DFT results

formula & symmetry & system & method & calculated band-gap energy [eV] & measured \\
\hline
Mg$_{3}$Cd$_{4}$SeTe$_{6}$ & Cm, #8 & +2% biaxial (001) strain at constant perpendicular cell length & HSE06@PBE & 1.90 & - \\
GeSi$_{3}$O$_{8}$ & P2/m, #10 & biaxially strained by +2% in the (001) plane & GLLB-SC & 5.54 & - \\
Y$_{2}$Ni$_{2}$BiSb & R3m, #160 & biaxially strained by +1.5% in the (0001) plane & PBE & 0.17 & - \\
gallium antimonide & Cmcm, #63 & at 2 GPa & LDA & 0.00 & GaSb (phase not stated) at ambient pressure: band gap 0.67 eV (near room temperature) \\
KRb₃Ni₂O₄ & Amm2 & (001)-plane biaxial strain: +1.2% & HSE06 & 3.85 & - \\
rocksalt lead telluride & Fm$\bar{3}$m, #225 & +1.2% [001] uniaxial strain & PBE & 0.90 & unstrained PbTe (Fm-3m): band gap 0.29 eV (bulk) \\
zirconium silicate & P4/mmm, #123 & - & PBE+D3(BJ)-ATM & 0.00 & ZrSiO4 (I41/amd): band gap 7.1 eV (estimate from synchrotron-excited luminescence spectra) \\
LiScAuSn & F$\bar{4}$3m, #216 & - & WC & 0.00 & - \\
Na4Ag4SeSTe2 & I4mm & +3.6% biaxial strain in the (001) plane & HSE06@PBE & 0.95 & - \\
PbFe$_{2}$HfO$_{6}$ & R32, #155 & constrained to the BaFe$_{2}$HfO$_{6}$ lattice & revTPSS & 0.00 & - \\
NiAs-type TiSb & P63/mmc & started as P63/mmc & PBE & 0.00 & - \\
Ti$_{4}$Pt$_{3}$NiSi$_{8}$ & Pm, #6 & +1% [001] uniaxial strain & PBE & 0.00 & - \\
LiPdSn$_{2}$ & Fm$\bar{3}$m, #225 & - & r²SCAN & 0.00 & - \\
In$_{2}$AlAsSb$_{2}$ & Pm, #6 & constrained to the In$_{2}$GaAsSb$_{2}$ lattice & r²SCAN & 0.30 & - \\
Sr2Cu3InO7 & Pmmm & -1% uniaxial strain along [001] & PBEsol & 0.00 & - \\
Ir$_{3}$Cu$_{3}$Al$_{2}$ & R$\bar{3}$m, #166 & - & PBE & 0.00 & - \\
TiIrBr$_{6}$ & C2, #5 & - & HSE06 & 2.34 & - \\
Cs2AgSbBr6 double perovskite & Fm-3m & -3% biaxial strain in the (001) plane, other dimensions held & HSE06@PBE & 1.36 & unstrained Cs2AgSbBr6 (double perovskite, Fm-3m): band gap 1.64 eV (indirect) \\
Ti$_{3}$MoCo$_{8}$ & R3m, #160 & - & PBE & 0.00 & - \\
MgCd$_{2}$ZnSe$_{4}$ & P1, #1 & - & PBE+D3(BJ) & 1.16 & - \\
InGa$_{3}$Se$_{4}$ & P3m1, #156 & - & r²SCAN & 1.07 & - \\
Hg$_{4}$SeTe$_{3}$ & I$\bar{4}$2m, #121 & - & PBEsol & 0.00 & - \\
Ta$_{5}$NbN$_{3}$ & Cm, #8 & - & LDA & 0.00 & - \\
cubic barium zirconate & Pm$\bar{3}$m, #221 & at 1.5 GPa & GW (G0W0@PBE) & 4.54 & BaZrO3 (Pm-3m) at ambient pressure: band gap 4.93 eV (powder, diffuse reflectance) \\